Calculated properties

Crystal, Space group, experimental value, Theory, Remark, Result
triclinic K₂Bi₂O₅, "P1, triclinic", -, HSE06 hybrid DFT, -, theoretical minimum direct band gap 3.55 eV; theoretical E_gap with SO coupling 3.24 eV; theoretical smallest direct gap including spin–orbit coupling (SOC) 3.47 eV
monoclinic CsEuPSe₄, "P2₁/m, monoclinic", -, HSE06 hybrid DFT, -, theoretical minimum direct band gap 1.48 eV
Ba5Ge2Br2, Cmce, -, HSE06 hybrid DFT, -, theoretical minimum direct band gap 0.46 eV; theoretical E_gap with SO coupling 0.41 eV
trigonal AlCrF₆, "P3̄1c, trigonal", -, HSE06 hybrid DFT, -, theoretical minimum direct band gap 5.94 eV
orthorhombic La₅C₂Br₉, "Pnma, orthorhombic", -, HSE06 hybrid DFT, -, theoretical minimum direct band gap 2.52 eV; theoretical E_gap with SO coupling 2.48 eV
perovskite YTiO₃, "Pnma, orthorhombic", "band gap = 1.0 eV (orthorhombic perovskite, Mott gap), band gap = 1.0 eV (Mott gap, approximate)", GW (G₀W₀@HSE06), -, theoretical minimum direct band gap 2.65 eV; theoretical E_gap with SO coupling 2.55 eV; VBM splitting between the two spin channels 3.77 eV; magnitude of the conduction-band-edge exchange splitting 0.27 eV; Z(VBM) 0.75; CBM quasiparticle weight Z 0.76
monoclinic Rb₂UTe₂Se, "C2/m, monoclinic", -, HSE06 hybrid DFT, -, theoretical minimum direct band gap 2.02 eV
monoclinic Cs₂U₃(HPO₃)₄(PO₄)₂, "C2/m, monoclinic", -, HSE06 hybrid DFT, -, theoretical minimum direct band gap 3.41 eV
monoclinic CsRbSe₅, "Cm, monoclinic", -, r2SCAN+rVV10, -, theoretical minimum direct band gap 1.21 eV
CaCoO3, P-1, -, HSE06 hybrid DFT, -, theoretical minimum direct band gap 2.86 eV
Rb2LaNpTe4, P2/m, -, HSE06 hybrid DFT, -, theoretical minimum direct band gap 1.97 eV
triclinic TeSe, "P1, triclinic", "Se0.5Te0.5 (alloy, P3121): optical gap = 0.75 eV (approximate, nominal composition, optical absorption)", r2SCAN+rVV10, -, theoretical minimum direct band gap 0.70 eV; theoretical E_gap with SO coupling 0.51 eV
triclinic C₁₃H₁₁ClF₂N₂O₃, "P1̄, triclinic", -, r2SCAN+rVV10, -, theoretical minimum direct band gap 2.86 eV
C12H8CdN2O5, P-1, -, HSE06 hybrid DFT, -, theoretical minimum direct band gap 3.64 eV; theoretical E_gap with SO coupling 3.51 eV
Tl2PaSbO6, Fm-3m, -, HSE06 hybrid DFT, -, theoretical minimum direct band gap 3.18 eV; theoretical E_gap with SO coupling 3.05 eV; theoretical smallest direct gap including spin–orbit coupling (SOC) 3.09 eV
rock-salt CsI, -, "CsI (Pm-3m): band gap = 6.1 eV (300 K, Tl-activated scintillator), band gap = 6.0 eV (approximate, undoped)", GW (G₀W₀@r2SCAN), -, theoretical minimum direct band gap 6.51 eV; Z(VBM) 0.81; CBM quasiparticle weight Z 0.86; theoretical E_gap with SO coupling 6.20 eV; theoretical smallest direct gap including spin–orbit coupling (SOC) 6.20 eV
orthorhombic CsRb₂NpO₅, "Immm, orthorhombic", -, HSE06 hybrid DFT, -, theoretical minimum direct band gap 3.13 eV; theoretical E_gap with SO coupling 2.55 eV; theoretical smallest direct gap including spin–orbit coupling (SOC) 2.70 eV
monoclinic BeAs₂, "C2/c, monoclinic", -, HSE06 hybrid DFT, -, theoretical minimum direct band gap 1.01 eV; theoretical E_gap with SO coupling 0.93 eV
monoclinic Pb₂As₃O₆Br, "P2₁/m, monoclinic", -, HSE06 hybrid DFT, -, theoretical minimum direct band gap 4.41 eV; theoretical E_gap with SO coupling 4.07 eV; theoretical smallest direct gap including spin–orbit coupling (SOC) 4.12 eV
pseudo-hollandite TlCr₅S₈, -, -, HSE06 hybrid DFT, -, theoretical minimum direct band gap 2.22 eV; theoretical E_gap with SO coupling 1.76 eV
monoclinic Ba₆AsN₂Br₃, "C2/m, monoclinic", -, HSE06 hybrid DFT, -, theoretical minimum direct band gap 2.02 eV; theoretical E_gap with SO coupling 2.01 eV
monoclinic KPb₂P₅O₁₅, "Pc, monoclinic", -, HSE06 hybrid DFT, -, theoretical minimum direct band gap 5.78 eV; theoretical E_gap with SO coupling 5.30 eV; theoretical smallest direct gap including spin–orbit coupling (SOC) 5.30 eV
monoclinic C₁₁H₁₅NO₂, "P2₁, monoclinic", -, r2SCAN+rVV10, -, theoretical minimum direct band gap 4.35 eV
orthorhombic RbH₂SI, "Pmma, orthorhombic", -, HSE06 hybrid DFT, -, theoretical minimum direct band gap 4.80 eV; theoretical E_gap with SO coupling 4.56 eV; theoretical smallest direct gap including spin–orbit coupling (SOC) 4.56 eV
C10H10AgClN4O4S, P21212, -, HSE06 hybrid DFT, -, theoretical minimum direct band gap 4.04 eV; theoretical E_gap with SO coupling 3.94 eV
hexagonal Pr₃UO₆Cl₃, "P6₃/m, hexagonal", -, HSE06 hybrid DFT, 4f levels left out, theoretical minimum direct band gap 3.02 eV; theoretical E_gap with SO coupling 2.75 eV; theoretical smallest direct gap including spin–orbit coupling (SOC) 2.75 eV
hcp YH₃, "P6₃cm, hexagonal", "YH3 (P63cm): optical gap = 2.66 eV (at room temperature, by optical transmission, on an epitaxial film)", HSE06 hybrid DFT, -, theoretical minimum direct band gap 0.44 eV; theoretical E_gap with SO coupling 0.44 eV; theoretical smallest direct gap including spin–orbit coupling (SOC) 0.44 eV
trigonal RbSrYCl₆, "P3̄1c, trigonal", -, HSE06 hybrid DFT, -, theoretical minimum direct band gap 6.87 eV; theoretical E_gap with SO coupling 6.83 eV
monoclinic Ag₃BiF₇, "Cm, monoclinic", -, r2SCAN meta-GGA, -, theoretical minimum direct band gap 0.39 eV; theoretical E_gap with SO coupling 0.34 eV
trigonal NiInPuO₆, "P3̄1c, trigonal", -, r2SCAN+U, -, theoretical minimum direct band gap 1.55 eV; theoretical E_gap with SO coupling 1.21 eV
monoclinic BaLa₂IrO₆(O₂), "P2/m, monoclinic", -, HSE06 hybrid DFT, -, theoretical minimum direct band gap 2.06 eV
tetragonal Cs₂PaTeI₅, "I4mm, tetragonal", -, HSE06 hybrid DFT, -, theoretical minimum direct band gap 2.10 eV; theoretical E_gap with SO coupling 1.67 eV; theoretical smallest direct gap including spin–orbit coupling (SOC) 1.79 eV